DFT results

rock-salt SrS
functional: LAK
theoretical electronic band gap: 3.2 eV
observed: band gap 4.1 eV

B2 ScAl
functional: BEEF-vdW
a-axis lattice constant: 3.370 Å
observed: a = 3.388 Å

BaPd(IO₃)₄ (P1, triclinic)
functional: PBE+D3
ΔHf: -0.7 eV atom⁻¹

antifluorite Na₂Te
functional: r²SCAN
theoretical minimum direct band gap: 2.69 eV

LiF (Fm3̄m, cubic)
functional: r2SCAN0
zone-center transverse-optic mode frequency ωTO: 328 cm^-1
observed: zone-centre TO phonon 306 cm⁻¹ (NaCl type, infrared absorption)

Ti2Ga (P63/mmc)
functional: r²SCAN
unit-cell parameter c: 5.476 Å
observed: c = 5.501 Å (B8_2 (Ni2In type))

perovskite DyFeO₃
functional: HSE06
static dielectric constant ε0: 26
observed: static permittivity 24.2 (along b, 2 K, LCR meter at 27 kHz)

Cs2CuCl4 (Pnma)
functional: rVV10
average volume per atom: 32 Å³/atom
observed: volume 32.86 Å³/atom (diffraction)

Mn3Si (Fm-3m)
functional: vdW-DF3-opt2
average volume per atom: 11 Å³/atom
observed: volume 11.67 Å³/atom (diffraction)

chalcopyrite CdGeAs₂
functional: MS2
single-crystal elastic constant C33: 81.8 GPa
single-crystal elastic constant C44: 41.7 GPa
single-crystal elastic constant C66: 40.3 GPa
observed: C33 83.4 GPa (tetragonal, single crystal, 298 K), C44 42.1 GPa (chalcopyrite, single crystal, 290 K, ultrasonic wave velocity), C66 40.8 GPa (tetragonal, single crystal, 298 K)

Tl₃PS₄ (Pnma, orthorhombic)
functional: HSE06, corrected for spin-orbit coupling
theoretical electronic band gap: 2.8 eV
observed: band gap 2.2 eV (from P K emission and absorption edges, error 0.3 eV, X-ray emission and absorption)

In₄Te₃ (Pnnm, orthorhombic)
functional: PBE
ΔHf: -0.3 eV atom⁻¹
observed: formation enthalpy -235.5 kJ/mol (powder, 298.15 K, bomb calorimetry of the reaction with Te to InTe)